Simulation summary

With PBEsol, we obtain for Co2PtAl [Pmmm] an average DOS within approximately ±0.2 eV of the Fermi level of 1.172 states/eV per atom, a ⟨vF⟩ of 2.308 10⁵ m/s, a spin polarisation near the Fermi level of -62.98 % and a highest spin magnetic moment among all atomic sites of 1.144 μ_B.
With GFN1-xTB (tight binding), we obtain for ordered BiTe0.25Se0.75 [R-3m] (+2% isotropic strain within the (0001) plane) (remark: doubtful: it relaxed to a cell whose proportions differ from the given one's by over 8%) a volume of 25.8 Å³/atom.
With LDA, we obtain for Mg3Mn [Pm-3m] an average DOS within approximately ±0.2 eV of the Fermi level of 0.764 states/eV per atom, a ⟨vF⟩ of 4.262 10⁵ m/s, a spin polarisation near the Fermi level of -51.69 % and a highest spin magnetic moment among all atomic sites of 3.370 μ_B.
With PBE+D3(BJ), we obtain for VPtS2Se2 [C2/m] (+3% uniaxial strain along [001]) a magnetic moment of 0.20 μB/atom.
With GW (G₀W₀@PBE), we obtain for calcium hafnium sulfide [P3m1] (in the SrHfS3 lattice) a calculated bandgap energy of 2.21 eV.
Calculations on lithium hexafluoroarsenate [R-3] with PBE (remark: without LO-TO splitting) yield a highest Γ-point phonon frequency of 642 1/cm. When it is measured, the highest zone-centre phonon is 712 cm⁻¹ (powder, infrared absorption).
With MACE-MPA-0+D3(BJ) (machine-learned potential), we obtain for KLaHf2O6 [Pmm2] a volume of 13.9 Å³/atom.
With MACE-MPA-0 (machine-learned potential), we obtain for PdCu3As2 [P-4m2] (remark: without LO-TO splitting) a highest Γ-point phonon frequency of 196 1/cm.
Calculations on YAl4BN6 [P3m1] with LDA yield a volume of 10.5 Å³/atom.
Calculations on Nb2Mo2O11 [R-3m] with HSEsol yield a calculated bandgap energy of 3.44 eV.
With PBEsol, we obtain for FeCo2Pt [C2/m] a formation energy per atom of 0.09 eV atom⁻¹.
With SevenNet-l3i5 (machine-learned potential), we obtain for Pb2TiVO6 [P4/mmm] an elastic constant C44 of 78.50 GPa, an isotropic Poisson ratio (VRH) of 0.314, a longitudinal wave velocity of the polycrystalline aggregate of 5.590 km s⁻¹, an aggregate shear-wave velocity VS of 2.912 km s⁻¹ and a Debye temperature (elastic) of 419.6 K.
With GW (G₀W₀@PBE), we obtain for tin dioxide [P6_3mc] (+4.5% isotropic strain within the (0001) plane) a calculated bandgap energy of 1.08 eV. In the lab, unstrained SnO2 (rutile, P42/mnm) shows a band gap of 3.7 eV.
Calculations on Bi2RuFeO6 [R3] with LDA (remark: doubtful: it includes the strain energy of another functional's geometry) yield a formation energy per atom of -1.38 eV atom⁻¹.
Calculations on Ag2CeAs2 [P-3m1] (-1% biaxial strain in the (10-10) plane) with PBE yield an E(ε) − E(0) of 2.018 meV per atom and a mean in-plane normal stress in the tension-positive convention of -1.350 GPa.
With PBEsol, we obtain for a 2D form of ZnSiBr6 a conduction band minimum below the vacuum level of 4.32 eV.
With SevenNet-l3i5+D3(BJ) (machine-learned potential), we obtain for LuGa2AlS6 [R3] a G_VRH of 27.48 GPa, an E_VRH of 74.61 GPa, an elastic constant C11 of 139.3 GPa, an elastic constant C12 of 79.56 GPa, an elastic constant C13 of 55.69 GPa and an elastic constant C33 of 128.3 GPa.
With MACE-MPA-0 (machine-learned potential), we obtain for zirconia [Pca2_1] (uniaxial strain ε = +2.4% along [100]) an E(ε) − E(0) of 5.187 meV per atom and a stress along the uniaxial loading direction (positive for tension) of 5.566 GPa.
With MACE-MPA-0 (machine-learned potential), we obtain for Heusler MnPd2Sb [Fm-3m] (uniaxial strain ε = -0.8% along [001]) an E(ε) − E(0) of 0.034 meV per atom and a stress along the uniaxial loading direction (positive for tension) of -0.079 GPa.
With PBE, we obtain for a 2D form of cadmium fluoride (in-plane εxx = εyy = +1%) a conduction band minimum below the vacuum level of 4.89 eV.
Calculations on NiIn2 [Fm-3m] with LDA yield a volume of 18.4 Å³/atom.
Calculations on AlNO4 [P2_1] with PBEsol yield a softest optical mode frequency at q = 0 (negative if unstable) of 66.20 1/cm, a mean high-frequency relative permittivity of 2.735 and a n_avg (long-wavelength limit, mean over directions) of 1.654.
With vdW-DF-cx, we obtain for SnTi3N4Cl4 [Cmm2] (remark: doubtful) an effective mass of electrons of 0.56 m₀.
Calculations on Al2GeSiO7 [Cm] with PBE yield a mass per unit volume of 3.747 g/cm3, an average distance from each atom to its closest neighbor of 1.713 angstrom, an a of 6.422 angstrom, a b-axis length of 7.881 angstrom, a length of lattice vector c of 4.965 angstrom and a conventional unit-cell parameter β of 109.8 degrees.
Calculations on BaSnS2 [P2_1/c] with r2SCAN yield a softest optical mode frequency at q = 0 (negative if unstable) of 25.41 1/cm, a mean high-frequency relative permittivity of 6.279 and a n_avg (long-wavelength limit, mean over directions) of 2.506.
With PET-OMat-S (machine-learned potential), we obtain for V4FeS8 [F-43m] a volume of 17.5 Å³/atom.
Calculations on GeSiCSn [Pmm2] (at p = 12 GPa) with r2SCAN yield a first-shell C bond distance (max.) of 1.860 angstrom and a volume change of -9.349 %.
With PBEsol, we obtain for Mg2ZnO3 [P6_3/mmc] an energy difference ΔE with respect to the P-3m1 ordered configuration of -4.100 meV per atom.
Calculations on VPt3 [Pm-3m] with PET-OMat-S (machine-learned potential) (remark: without LO-TO splitting) yield a highest Γ-point phonon frequency of 174 1/cm.
Calculations on HfZrSiGeO8 [I-4m2] with PBEsol yield an effective mass of electrons of 1.41 m₀.
With PBE+U, we obtain for GdNiGe [Pnma] an a of 7.051 angstrom, a b-axis length of 4.277 angstrom and a length of lattice vector c of 7.303 angstrom.
Calculations on lithium thiogallate [P3m1] with PBEsol yield an elastic constant C33 of 62.01 GPa and an elastic constant C44 of 11.65 GPa.